First-principles data

We ran PBEsol+DMFT on Co3Fe5 [R32, rhombohedral] and found that its largest lasting moment of a d shell in the paramagnet is 2.052 μB and its largest instantaneous moment of a d shell is 2.498 μB.
We ran r2SCAN on ordered Cd0.6Zn0.4Se0.4Te0.6 [R3m, rhombohedral] and found that its formation energy is -0.61 eV/atom.
We ran MS0 on La2Al3C [Imm2] and found that its volume is 21.3 Å³/atom.
When Ru3Sc3Ge2Si [P-62m, hexagonal] is calculated with PBEsol, the elastic constant C33 is 215.8 GPa, the elastic constant C44 is 118.6 GPa, the Poisson's ratio (Hill average) is 0.254, the longitudinal speed of sound in a polycrystal is 6.348 km/s, the transverse speed of sound in a polycrystal is 3.647 km/s and the elastic Debye temperature is 484.3 K.
When Fe2TlNaSe4 [C2, monoclinic] is calculated with r2SCAN (remark: doubtful: it relaxed to a cell whose proportions differ from the given one's by over 8%), the formation energy is -0.62 eV/atom.
When Zn2Pt2LaCa [P-3m1, trigonal] is calculated with HSE06, the formation energy is -0.87 eV/atom.
We ran PBEsol on La2GaAl2Ge [Amm2] and found that its density of states within about 0.4 eV of the Fermi level is 0.520 states/eV per atom.
We ran LDA on Zn2MgSeTe2 [P3m1, trigonal] (ε_[0001] = +3.6%, uniaxial) and found that its calculated smallest direct gap is 0.330 eV.
We ran HSE06 on BaSr2CaSe4 [Cmmm] and found that its calculated band gap is 2.89 eV.
When tungsten triselenide [Pm-3m, cubic] is calculated with PBEsol, the volume is 29.2 Å³/atom.
We ran r2SCAN on InPbSnI7 [Cm, monoclinic] and found that its lowest optical phonon at the zone centre (negative if imaginary) is 16.86 cm⁻¹, its mean electronic relative permittivity is 6.178 and its long-wavelength refractive index (mean over directions) is 2.486.
We ran PET-MAD-S 1.6 (machine-learned potential) on TaRuPtPd [Pmmm] and found that its bulk modulus is 227 GPa.
Experiment gives CdSe (P63mc) a volume of 28.05 Å³/atom (diffraction). When wurtzite CdSe [P63mc] is calculated with PET-OMat-S (machine-learned potential), the volume is 29.9 Å³/atom.
In experiments on unstrained C (diamond, Fd-3m), the highest zone-centre phonon is 1332 cm⁻¹ (single crystal, Raman). We ran PET-OMAD-S (machine-learned potential) on carbon [Fd-3m, cubic] (+3.38% shear, axes [001] and [110]) (remark: without LO-TO splitting) and found that its highest zone-center phonon is 1346 cm-1.
When CuNb3 [Cmmm, orthorhombic] is calculated with LDA, the volume is 15.6 Å³/atom.
We ran PBEsol on AuCs4Br3 [Cmmm, orthorhombic] and found that its bulk modulus is 12 GPa.
When MgHf3C4 [Pm-3m] is calculated with MACE-MPA-0 (machine-learned potential), the lowest optical phonon at the zone centre (negative if imaginary) is 124.2 cm⁻¹.
Measurements on unstrained YNbO4 (monoclinic fergusonite, C2/c) find a band gap of 4.55 eV (powder, UV-vis diffuse reflectance). We ran r2SCAN on yttrium orthoniobate [Cmc21, orthorhombic] (at the lattice parameters of LaNbO4) and found that its calculated band gap is 3.37 eV.
We ran PBEsol on Co6VMnSi4 [C2/m, monoclinic] (at the lattice parameters of MnVCo6Ga4) and found that its calculated band gap is 0.00 eV.
When K2SICl3Br2 [Fmm2, orthorhombic] is calculated with MACE-MPA-0+D3(BJ) (machine-learned potential), the formation energy is -1.14 eV/atom.
When tetragonal barium dioxide [I4/mmm, tetragonal] (ε_[110] = +1.5%, uniaxial) is calculated with r2SCAN, the lowest optical phonon at the zone centre (negative if imaginary) is 144.4 cm⁻¹.
When MgScIrPb [F-43m] is calculated with HSE06, the calculated band gap is 0.43 eV.
We ran r2SCAN on ordered HgS0.25Se0.5Te0.25 [Cmmm, orthorhombic] and found that its volume is 24.1 Å³/atom.
We ran r2SCAN on NiIrWSi3 [Pmm2, orthorhombic] and found that its lattice constant a is 4.002 Å, its lattice constant b is 4.058 Å, its lattice constant c is 5.581 Å, its density is 9.508 g/cm³, its mean distance to the nearest neighbour is 2.413 Å and its mean distance from Ir to its 8 nearest neighbours is 2.495 Å.
We ran PBEsol on Cr2MoIr6Zn3 [Cmmm] and found that its formation energy is -0.24 eV/atom.
Experiment gives unstrained CuInO2 (R-3m) a volume of 13.60 Å³/atom (diffraction). When 3R-copper indium oxide (ε_[11-20] = +1.5%, uniaxial) is calculated with PBEsol, the volume is 13.7 Å³/atom.
When BiYLi2Te4 [P2/m, monoclinic] is calculated with PET-OMat-S (machine-learned potential), the lowest optical phonon at the zone centre (negative if imaginary) is 33.18 cm⁻¹.
When ordered ZnSn0.5Si0.5P2 [I-4, tetragonal] is calculated with LDA, the formation energy is -0.26 eV/atom.
We ran revTPSS on Sr2Sn4TeS5 [C2] (remark: doubtful: it includes the strain energy of another functional's geometry) and found that its formation energy is -0.97 eV/atom.
When Pd3W [I4/mmm, tetragonal] is calculated with PET-OMat-S (machine-learned potential), the volume is 15.1 Å³/atom.
When calcium trisulfide [Aea2, orthorhombic] ((001)-plane biaxial strain: -2.25%, cell clamped out of plane) is calculated with PBEsol, the lowest optical phonon at the zone centre (negative if imaginary) is 20.81 cm⁻¹.
We ran LDA on ZrPt2S4Se2 [Cm] (remark: doubtful: the cells may differ in a second way, such as a distortion that only some of them made, so their differences needn't come from the stated change) and found that its electron effective mass is 0.68 m_e.